DFT results

| compound | symmetry | system | theory | remark | computed energy gap [eV] | observed |
|---|---|---|---|---|---|---|
| cubic calcium titanium lead oxide (CaTiPb2O6) | F-43m, cubic | - | WC | - | 2.09 | - |
| tetragonal sodium mercury aluminum sulfide (NaHg2AlS4) | I-42m, tetragonal | - | M06-SX | - | 2.21 | - |
| monoclinic C8H20AuF6N4P | C2/m, monoclinic | under 3 GPa pressure | HSE06+D3 | - | 4.64 | - |
| orthorhombic ordered AlP0.5As0.5 | Pmn2_1, orthorhombic | +1.2% uniaxial strain parallel to [010] | GW (G0W0@HSE06) | - | 2.38 | - |
| 1T-tantalum ditelluride | P-3m1, trigonal | - | HSE06+D3(BJ) | - | 0.00 | TaTe2 (C2/m): band gap 0 eV (metallic, no gap) |
| cubic tin(IV) sulfide (SnS2) | Fd-3m, cubic | - | HSE06 | - | 2.17 | SnS2 (P-3m1): band gap 2.22 eV (single crystal, n-type, grown by chlorine vapor transport) |
| monoclinic ruthenium sulfide (RuS4) | C2/c, monoclinic | - | HSE06+D3(BJ) | - | 0.00 | - |
| orthorhombic In2GaPAs2 | Imm2, orthorhombic | - | PBEsol0 | - | 1.36 | - |
| KAt | Fm-3m | - | mBJ+SOC | - | 3.73 | - |
| monoclinic Hf2WAl2Ga intermetallic | C2/m, monoclinic | +2.25% [001]/[010] shear strain | r2SCAN+SOC | - | 0.00 | - |
| HgSnSe | R3m | - | PBEsol | - | 0.91 | - |
| tetragonal RbZnBi intermetallic | P4/nmm, tetragonal | cell parameters taken from KZnBi | HSE06 | - | 0.00 | - |
| trigonal Cd5MgSe4Te2 | P3m1, trigonal | - | HSE06 | - | 1.07 | - |
| FeSi-type RuSi | P213 | +1.6% uniaxial strain along [110] | GLLB-SC | - | 0.21 | unstrained RuSi (P213): band gap 0.26 eV (electrical transport) |
| tetragonal WNi5Al4 intermetallic | P4/mmm, tetragonal | +1.5% (001) biaxial strain | r2SCAN+SOC | - | 0.00 | - |
| monoclinic BaAs2O6 | C2/c, monoclinic | +0.75% uniaxial strain parallel to [001] | r²SCAN | - | 3.67 | - |
| AcAuTeO6 | P312 | - | HSE06 | doubtful: a missing or small moment may come from starting with too little spin, or none | 0.00 | - |
| hexagonal W3Co2Al3 intermetallic | P-62m, hexagonal | -2.4% (11-20) biaxial strain | SOGGA | - | 0.00 | - |
| tetragonal Ti2MnIn intermetallic | P4/mmm, tetragonal | - | PBEsol+DMFT | - | 0.00 | - |
| trigonal barium disilicide | P-3m1, trigonal | +1.5% (11-20) biaxial strain | LDA | - | 0.00 | unstrained BaSi2 (phase not stated): band gap 1.3 eV (approximate value) |
| orthorhombic SiCl2F3I | Cmce, orthorhombic | under 0.5 GPa pressure | HSE06+D3 | doubtful: it relaxed to a cell whose proportions differ from the given one's by over 8% | 3.65 | - |
| BaCaMnO4 | Fmm2 | - | ωB97X | - | 6.75 | - |
| tetragonal yttrium manganese iridium arsenide (Y2MnIr4As3) | P-4m2, tetragonal | - | HSE06 | not the ground state | 0.00 | - |
| orthorhombic BiNS2F6 | Cmmm, orthorhombic | +2.25% [100]/[010] shear strain | revPBE0 | - | 3.67 | - |
| B2 RhAl | Pm-3m | -1% biaxial strain in the (110) plane | HSEsol | - | 0.00 | - |
| tetragonal ordered Cs0.5Na0.5Br | P4/nmm, tetragonal | +0.75% (001) biaxial strain | optB88-vdW | - | 3.88 | - |
| tetragonal NbRh2Co intermetallic | P4/mmm, tetragonal | - | HSE06 | - | 0.00 | - |
| tetragonal AgAuZnSiS4 | I-4, tetragonal | -1% (001) biaxial strain | B1WC | - | 1.88 | - |
| monoclinic strontium aluminate (SrAl2O4) | P2_1, monoclinic | - | HSE06 | - | 5.96 | band gap 6.5 eV |
| AgNiAl2 | Pmma | - | LDA | - | 0.00 | - |
| triclinic Cd2SiGeP3Sb | P1, triclinic | - | TPSSh | - | 1.30 | - |
| tetragonal Pb2LiCuS2F2 | P-4m2, tetragonal | -1.2% (001) biaxial strain | WC | - | 1.16 | - |